Calculated properties

When the neutral Li interstitial (Li_i) in HfVBr6 in No. 162 (supercell size: 24 atoms) is calculated with rev-vdW-DF2, the net spin moment of the cell is 8 μB and the largest spin moment on one atom is 2.342 μB.

We ran r2SCAN+rVV10 on P substituting for S (5-fold site) in Mn2SnS4 in Cmmm (1 in 16) (remark: doubtful) and found that its net spin moment of the cell is 0.062 μB and its largest spin moment on one atom is 4.402 μB.

We ran r2SCAN+rVV10 on Cr substituting for Sn in chalcopyrite ZnSnP2 in I-42d (1 in 8) and found that its net spin moment of the cell is 2 μB and its largest spin moment on one atom is 2.327 μB.

When N substituting for O (site 2 of 2) in Mg2VO3 in Immm (1 in 18) is calculated with r2SCANh (remark: doubtful), the net spin moment of the cell is 0.000 μB and the largest spin moment on one atom is 2.341 μB.

We ran r2SCAN+D3(BJ) on Br substituting for O (next to 2 Sc and 1 Ta) in wolframite-type ScTaO4 in P2/c (1 in 16) and found that its net spin moment of the cell is 1 μB.

We ran r2SCAN on a neutral Mn-on-Hg antisite in HgMnO3 in R-3 (30-atom cell) and found that its net spin moment of the cell is 5 μB and its largest spin moment on one atom is 4.221 μB.

When an Ir-on-Pt substitution (Ir_Pt) (site 1 of 3) in PtS (platinous sulfide) in No. 84 (1 out of 16) is calculated with MGGAC, the net spin moment of the cell is 1.001 μB and the largest spin moment on one atom is 0.789 μB.

We ran r2SCAN+D3(BJ) on a neutral Cl-site vacancy (V_Cl) (4-fold site) in Cs2AgCl7 in No. 12 (supercell size: 30 atoms) and found that its net spin moment of the cell is 1 μB and its largest spin moment on one atom is 0.153 μB.

When a Zr-on-Sr substitution (Zr_Sr) in cubic perovskite strontium metasilicate (1 out of 8) is calculated with PBEsol+SOC (remark: doubtful: the moment doesn't fit the electron count, so bands are partly filled on this k-mesh), the net spin moment of the cell is 1.48 μB, the largest spin moment on one atom is 0.990 μB and the largest orbital moment on one atom, in size is 0.106 μB.

We ran r2SCAN+rVV10 on a neutral Mn self-interstitial (Mn_i) in Rb2Mn3Se4 in No. 72 (supercell size: 36 atoms) (remark: not the ground state) and found that its net spin moment of the cell is 63 μB and its largest spin moment on one atom is 4.498 μB.

We ran r2SCAN on a neutral O-site vacancy (V_O) (site 2 of 3) in RhPO5 in No. 15 (supercell size: 28 atoms) and found that its net spin moment of the cell is 0.021 μB and its largest spin moment on one atom is 0.462 μB.

We ran PBEsol on a Sn-on-P substitution (Sn_P) (site 1 of 2) in NaP4N7 in No. 15 (1 out of 16) and found that its net spin moment of the cell is 1 μB and its largest spin moment on one atom is 0.375 μB.

When a neutral Mg vacancy (site 3 of 3) in Mg3S2Se in Cc (48-atom cell) is calculated with BEEF-vdW, the net spin moment of the cell is 2 μB and the largest spin moment on one atom is 0.361 μB.

When Li substituting for Mg (6-fold site) in Mg2PdO4 in Imma (1 in 16) is calculated with r2SCAN+D3(BJ), the net spin moment of the cell is 0.987 μB and the largest spin moment on one atom is 0.114 μB.

When the neutral O interstitial (O_i) in NaFeAlH6 in No. 149 (supercell size: 72 atoms) is calculated with PBEsol, the net spin moment of the cell is 2 μB.

When D019 Fe3Ga is calculated with HISS, the net spin moment of the cell is 50.14 μB and the largest spin moment on one atom is 2.976 μB. In the lab, Fe3Ga (Fm-3m) shows an ordered moment of 1.7 μB (for Fe).

We ran r2SCAN on a neutral P self-interstitial (P_i) in Na3POS3 (sodium trithiophosphate) in No. 36 (supercell size: 32 atoms) and found that its net spin moment of the cell is 1 μB and its largest spin moment on one atom is 0.248 μB.

We ran r2SCAN on a neutral As vacancy (site 4 of 7) in Ga5Al3As7Sb in Pm (32-atom cell) (remark: doubtful) and found that its net spin moment of the cell is 0.000 μB and its largest spin moment on one atom is 0.000 μB.

We ran PBEsol on Cr substituting for Mg in rock-salt MgSe in Fm-3m (1 in 16) and found that its net spin moment of the cell is 4.002 μB and its largest spin moment on one atom is 3.560 μB.

We ran PBEsol on a Mo-on-Cu substitution (Mo_Cu) in CuBC4N4 (copper(I) tetracyanoborate) in No. 215 (1 out of 4) and found that its net spin moment of the cell is 1 μB and its largest spin moment on one atom is 0.231 μB.

When a Ta-on-vanadium substitution (Ta_V) (9-fold site) in SrV3O7 in No. 59 (1 out of 12) is calculated with PBEsol, the net spin moment of the cell is 10.03 μB and the largest spin moment on one atom is 0.710 μB.

We ran r2SCAN+rVV10 on a Ti-on-Lu substitution (Ti_Lu) in perovskite lanthanum lutetium oxide (1 out of 8) and found that its net spin moment of the cell is 1 μB and its largest spin moment on one atom is 0.712 μB.

When a Zn-on-Pb substitution (Zn_Pb) in pyrite-type plumbic oxide (doped with 25% zinc) is calculated with r2SCAN+rVV10, the net spin moment of the cell is 2.016 μB and the largest spin moment on one atom is 0.342 μB.

We ran rMS-RPBEl on a neutral Cu-site vacancy (V_Cu) in a sheet of CuF3 (copper trifluoride) (supercell size: 32 atoms) and found that its net spin moment of the cell is 11 μB and its largest spin moment on one atom is 1.124 μB.

When a neutral Ba vacancy (site 2 of 2) in Ba3MgFe2O9 in P-3m1 (30-atom cell) is calculated with GAM (remark: doubtful), the net spin moment of the cell is 0.183 μB and the largest spin moment on one atom is 2.389 μB.

When a neutral Gd vacancy in CaGd2O4 in Fd-3m (28-atom cell) is calculated with PBEsol, the net spin moment of the cell is 46 μB and the largest spin moment on one atom is 6.807 μB.

When a neutral Ga-site vacancy (V_Ga) (site 2 of 5) in Ga5AlP5Sb in No. 25 (supercell size: 24 atoms) is calculated with r2SCAN (remark: doubtful: the moment doesn't fit the electron count, so bands are partly filled on this k-mesh), the net spin moment of the cell is 1.462 μB and the largest spin moment on one atom is 0.227 μB.

When a Ge-on-O substitution (Ge_O) (site 7 of 9) in Ba2V3O9 in No. 4 (1 out of 18) is calculated with r2SCAN (remark: doubtful), the net spin moment of the cell is 2 μB and the largest spin moment on one atom is 1.356 μB.

We ran PBEsol on a neutral Zn-site vacancy (V_Zn) (site 3 of 6) in Zn6SSe2Te3 in No. 6 (supercell size: 24 atoms) (remark: doubtful: the moment doesn't fit the electron count, so bands are partly filled on this k-mesh) and found that its net spin moment of the cell is 0.621 μB and its largest spin moment on one atom is 0.078 μB.

We ran r2SCAN on a P-on-Se substitution (P_Se) (site 1 of 2) in ordered MoS1.5Se0.5 in No. 160 (1 out of 6) (remark: doubtful) and found that its net spin moment of the cell is 0.000 μB and its largest spin moment on one atom is 0.000 μB.

When As substituting for Se (3-fold site) in Bi2Se3O10 in C2/c (1 in 6) is calculated with TASK, the net spin moment of the cell is 0.997 μB and the largest spin moment on one atom is 0.280 μB.

When a W-on-Pu substitution (W_Pu) in rock-salt plutonium selenide (1 out of 16) is calculated with HSE06, the net spin moment of the cell is 86.93 μB and the largest spin moment on one atom is 5.188 μB.